compound & symmetry & case & method & remark & result & measured \\
\hline
ordered W$_{0.25}$Mo$_{0.75}$ & C2/m & -1% biaxial strain in the (010) plane & PET-OMat-S (machine-learned potential) & - & cell volume per atom 15.7 A^3/atom & - \\
AgAl & P$\bar{6}$m2 & - & PET-OMat-S (machine-learned potential) & - & ΔE$_f$ -0.06 eV per atom & - \\
HfVS4 & - & sheet & MS2 & - & near-Fermi-level density of states (DOS, window half-width ≈ 0.2 eV) 0.244 states/eV per atom; spin polarization near E$_F$ 84.26 %; maximum local spin moment 1.122 μ_B & - \\
SrNbPS$_6$ & P312 & on the lattice of SrNbSbS6 & PBEsol & doubtful & near-Fermi-level density of states (DOS, window half-width ≈ 0.2 eV) 0.197 states/eV per atom & - \\
CuAu-I ordered InGaAs2 & P-4m2 & - & PBEsol & - & lattice parameter along the a axis 4.148 Å; lattice parameter c 5.904 Å; mass per unit volume 5.465 g/cm^3; average nearest-neighbour interatomic distance 2.514 Å & - \\
Cd5ZnS3Se3 & P3m1 & - & r2SCAN & - & cell volume per atom 26.1 A^3/atom & - \\
ZrNbTi2Si4 & Pmm2 & at 10 GPa & PBEsol & - & longest Nb bond length in the first coordination shell 2.824 Å; ΔV/V -6.217 % & - \\
rock-salt TiC & Fm-3m & - & r2SCAN & - & cell volume per atom 10.2 A^3/atom & volume = 10.13 Å³/atom (diffraction) \\